Computed values

[r2SCAN] SrB₂PtO₆ in R-3, rhombohedral, 6 GPa: lattice constant a = 4.827 Å, lattice constant c = 16.39 Å, density = 6.030 g/cm³, mean distance to the nearest neighbour = 1.540 Å, shortest distance from Sr to its first shell of neighbours = 2.453 Å, longest distance from Sr to its first shell of neighbours = 2.453 Å
[r2SCAN+D3(BJ)] Ga₂AlInTeSe₃ in Cm, monoclinic: lattice constant a = 16.95 Å, lattice constant b = 3.890 Å, lattice constant c = 6.743 Å, density = 4.864 g/cm³, mean distance to the nearest neighbour = 2.517 Å, β of the conventional cell = 97.45 °
[r2SCAN] HgCs₂GeSe₄ in I-42m, tetragonal, under uniaxial strain of -1.2% in the [110] direction: lattice constant a = 8.616 Å, lattice constant c = 7.134 Å, density = 5.362 g/cm³, mean distance to the nearest neighbour = 2.728 Å, shortest distance from Hg to its first shell of neighbours = 2.738 Å, longest distance from Hg to its first shell of neighbours = 2.740 Å
[r2SCAN+D3(BJ)] O1-NiO2 in P-3m1, +1.5% uniaxial strain along [1-100]: lattice constant a = 2.809 Å, lattice constant c = 4.328 Å, density = 5.138 g/cm³, mean distance to the nearest neighbour = 1.862 Å, shortest distance from O to its first shell of neighbours = 1.862 Å, longest distance from O to its first shell of neighbours = 1.873 Å
[r2SCAN] PbCdSn2Te4 in P2/m: lattice constant a = 7.732 Å, lattice constant b = 4.496 Å, lattice constant c = 7.788 Å, density = 6.948 g/cm³, mean distance to the nearest neighbour = 3.142 Å, β of the conventional cell = 109.5 °
[r2SCAN+D3(BJ)] C₆N₄ in P2₁/c, monoclinic, 1 GPa: lattice constant a = 6.711 Å, lattice constant b = 5.860 Å, lattice constant c = 9.199 Å, density = 1.524 g/cm³, mean distance to the nearest neighbour = 1.195 Å, shortest distance from C to its first shell of neighbours = 1.152 Å; vs experiment: C6N4 (P21/c): b = 6.21 Å (295 K, X-ray diffraction, on the paper's own axes)
[PBEsol] Sn₂Cu₅Ag in Amm2, orthorhombic: lattice constant a = 4.295 Å, lattice constant b = 5.691 Å, lattice constant c = 9.582 Å, density = 9.403 g/cm³, mean distance to the nearest neighbour = 2.630 Å
[r2SCAN] Nb₃TaC₂P₂ in P3m1, trigonal: lattice constant a = 3.302 Å, lattice constant c = 11.53 Å, density = 8.320 g/cm³, mean distance to the nearest neighbour = 2.310 Å
[r2SCAN] Ga₂V₅ZrN₂ in Amm2, orthorhombic: lattice constant a = 8.307 Å, lattice constant b = 2.977 Å, lattice constant c = 10.17 Å, density = 6.780 g/cm³, mean distance to the nearest neighbour = 2.144 Å
[r2SCAN] Ga2BAs2Sb in Imm2: lattice constant a = 3.898 Å, lattice constant b = 11.63 Å, lattice constant c = 5.588 Å, density = 5.532 g/cm³, mean distance to the nearest neighbour = 2.248 Å
[r2SCAN] CdGePBi in I212121: lattice constant a = 5.899 Å, lattice constant b = 6.282 Å, lattice constant c = 12.05 Å, density = 6.323 g/cm³, mean distance to the nearest neighbour = 2.530 Å, mean distance from Ge to its 2 nearest neighbours = 2.394 Å
[r2SCAN] Ag₂MgSiS₄ in I-42m, tetragonal, 4 GPa: lattice constant a = 5.365 Å, lattice constant c = 11.41 Å, density = 4.008 g/cm³, mean distance to the nearest neighbour = 2.250 Å, shortest distance from S to its first shell of neighbours = 2.117 Å, longest distance from S to its first shell of neighbours = 2.117 Å
[r2SCAN] NaO2Cl in C2/c, +0.5% uniaxial strain along [001]: lattice constant a = 6.509 Å, lattice constant b = 6.384 Å, lattice constant c = 6.463 Å, density = 2.544 g/cm³, mean distance to the nearest neighbour = 1.779 Å, shortest distance from Na to its first shell of neighbours = 2.395 Å; vs experiment: NaO2Cl (C2/c): b = 6.442 Å (diffraction, on the paper's own axes); unstrained NaO2Cl (C2/c): density = 2.5 g/cm³
[r2SCAN] beta-WB in Cmcm: lattice constant a = 3.162 Å, lattice constant b = 8.458 Å, lattice constant c = 3.095 Å, density = 15.62 g/cm³, mean distance to the nearest neighbour = 2.092 Å, shortest distance from W to its first shell of neighbours = 2.322 Å; vs experiment: a = 3.135, b = 8.454, c = 3.066 Å (on the paper's own axes), density = 16 g/cm³ (β)
[PBEsol] Hf4NiAl in I422: lattice constant a = 6.697 Å, lattice constant c = 4.928 Å, density = 12.02 g/cm³, mean distance to the nearest neighbour = 2.699 Å
[HSE06] SiGeO₄ in P1, triclinic, 2 GPa: lattice constant a = 4.869 Å, lattice constant b = 7.352 Å, lattice constant c = 7.385 Å, density = 3.577 g/cm³, mean distance to the nearest neighbour = 1.647 Å, shortest distance from Ge to its first shell of neighbours = 1.724 Å
[r2SCAN+D3(BJ)] WReS3Se in P3m1: lattice constant a = 3.167 Å, lattice constant c = 12.62 Å, density = 8.255 g/cm³, mean distance to the nearest neighbour = 2.415 Å
[r2SCAN] GaRhCaSr in R3m, rhombohedral: lattice constant a = 4.260 Å, lattice constant c = 23.43 Å, density = 4.064 g/cm³, mean distance to the nearest neighbour = 2.819 Å
[HSE06] wolframite-type MoNiO₄, under uniaxial strain of -2.4% in the [100] direction (remark: not the ground state): lattice constant a = 4.493 Å, lattice constant b = 5.742 Å, lattice constant c = 4.875 Å, density = 5.773 g/cm³, mean distance to the nearest neighbour = 1.845 Å, shortest distance from O to its first shell of neighbours = 1.768 Å
[HSE06] Lu2Ti2O7 in C2/m, +3% uniaxial strain along [001]: lattice constant a = 6.540 Å, lattice constant b = 9.165 Å, lattice constant c = 5.372 Å, density = 5.859 g/cm³, mean distance to the nearest neighbour = 1.894 Å, shortest distance from Lu to its first shell of neighbours = 2.166 Å; vs experiment: unstrained Lu2Ti2O7 (Fd-3m): density = 7290 kg/m³
[r2SCAN] GaSb, (111) in-plane biaxial strain of -1.2%: lattice constant a = 6.096 Å, density = 5.616 g/cm³, mean distance to the nearest neighbour = 2.635 Å, shortest distance from Ga to its first shell of neighbours = 2.635 Å, longest distance from Ga to its first shell of neighbours = 2.653 Å, strain normal to the (111) plane = 0.557 %; vs experiment: unstrained GaSb (cubic, F-43m): a = 6.094 Å (298 K); unstrained GaSb (sphalerite, F-43m): density = 5.619 g/cm³
[r2SCAN] CdSrO₂ in Pnma, orthorhombic: lattice constant a = 5.973 Å, lattice constant b = 3.459 Å, lattice constant c = 11.71 Å, density = 6.372 g/cm³, mean distance to the nearest neighbour = 2.318 Å
[PBEsol] GaCo₃ in I4/mmm, tetragonal: lattice constant a = 3.966 Å, lattice constant c = 5.615 Å, density = 9.268 g/cm³, mean distance to the nearest neighbour = 2.430 Å, mean distance from Ga to its 8 nearest neighbours = 2.430 Å
[r2SCAN] NbRb₂SeCl₅ in I4mm, tetragonal, 4 GPa: lattice constant a = 6.809 Å, lattice constant c = 9.716 Å, density = 3.835 g/cm³, mean distance to the nearest neighbour = 2.620 Å, shortest distance from Cl to its first shell of neighbours = 2.397 Å, longest distance from Cl to its first shell of neighbours = 2.570 Å
[r2SCAN] BiMn₂Se in C2/m, monoclinic: lattice constant a = 6.755 Å, lattice constant b = 3.902 Å, lattice constant c = 7.152 Å, density = 7.384 g/cm³, mean distance to the nearest neighbour = 2.774 Å, mean distance from Se to its 6 nearest neighbours = 2.727 Å
[r2SCAN] BNbO₄ in F-43m, cubic: lattice constant a = 7.597 Å, density = 2.541 g/cm³, mean distance to the nearest neighbour = 1.521 Å, shortest distance from O to its first shell of neighbours = 1.459 Å, longest distance from O to its first shell of neighbours = 1.459 Å; vs experiment: BNbO4 (zircon type, I41/amd): density = 5.27 g/cm³ (X-ray density)
[r2SCAN] Ta8AlGaGe2 in P422, +2.4% biaxial strain in the (001) plane: lattice constant a = 6.421 Å, lattice constant c = 5.041 Å, density = 13.50 g/cm³, mean distance to the nearest neighbour = 2.651 Å, shortest distance from Ta to its first shell of neighbours = 2.716 Å, longest distance from Ta to its first shell of neighbours = 3.427 Å
[PBEsol] CdFeRhSc in I-4m2, tetragonal: lattice constant a = 4.452 Å, lattice constant c = 6.274 Å, density = 8.442 g/cm³, mean distance to the nearest neighbour = 2.723 Å, mean distance from Fe to its 8 nearest neighbours = 2.723 Å
[r2SCAN] Na₃TeF in Pm-3m, cubic: lattice constant a = 4.658 Å, density = 3.541 g/cm³, mean distance to the nearest neighbour = 2.522 Å; vs experiment: a = 4.703 Å (powder, X-ray diffraction)
[r2SCAN] TiGaSi in Cmcm, +1.6% uniaxial strain along [010]: lattice constant a = 3.630 Å, lattice constant b = 13.81 Å, lattice constant c = 3.613 Å, density = 5.344 g/cm³, mean distance to the nearest neighbour = 2.542 Å, shortest distance from Si to its first shell of neighbours = 2.464 Å
[HSE06] SrRb₂Se₂O₈ in R-3m, rhombohedral: lattice constant a = 5.816 Å, lattice constant c = 22.11 Å, density = 4.187 g/cm³, mean distance to the nearest neighbour = 1.884 Å, mean distance from Rb to its 10 nearest neighbours = 3.043 Å
[r2SCAN] HfRhNiCu in Pmmm, -0.8% biaxial strain in the (001) plane: lattice constant a = 3.568 Å, lattice constant b = 3.855 Å, lattice constant c = 3.984 Å, density = 12.23 g/cm³, mean distance to the nearest neighbour = 2.626 Å, shortest distance from Cu to its first shell of neighbours = 2.626 Å